| Compound | Symmetry | System | Method | Remark | Highest phonon wavenumber at q = 0 (without LO–TO splitting) [cm⁻¹] | measured |
|---|---|---|---|---|---|---|
| GaP | - | under biaxial strain of -2% in the (001) plane | DFT (PBE) | without LO-TO splitting | 355 | unstrained GaP (zinc blende, F-43m): highest zone-centre phonon 367 cm⁻¹ (Raman spectroscopy) |
| Mo3NaO9 | #191 | - | DFT (PBEsol) | without LO-TO splitting | 858 | - |
| KO3Br | R3m | - | DFT (PBEsol) | without LO-TO splitting | 769 | - |
| AlIn3Sb4 | P-43m | - | DFT (PBE) | doubtful; without LO-TO splitting | 270 | - |